First-principles data

tetragonal V6Ga2C [I4/mmm] | SG4 | calculated energy band gap: 0.00 eV
tetragonal CaAu2Si2 (100) surface [I4/mmm], slab thickness = 10.8 Å | HSE12+SOC | calculated energy band gap: 0.00 eV
Na2Tl3Br5 [C2/m] | HSE03 | calculated energy band gap: 3.31 eV
InMnF3 [Ama2], (100) surface, 4.1 Å film | PBEsol (remark: not the ground state) | calculated energy band gap: 2.28 eV
orthorhombic Sc2ZrCoCu2Al3 [Amm2] | HSE06 | calculated energy band gap: 0.00 eV
monoclinic BaScAuS3 [P21/m] | HISS | calculated energy band gap: 1.24 eV
monoclinic BiO2 (110) surface [C2/c], slab thickness = 15.4 Å | r²SCAN+D3(BJ) | calculated energy band gap: 0.00 eV; vs lab value: bulk BiO2 (C2/c): optical gap = 2.0 eV (at an unstated temperature)
tetragonal SrMgPt2Sn [I-4m2] | LDA | calculated energy band gap: 0.00 eV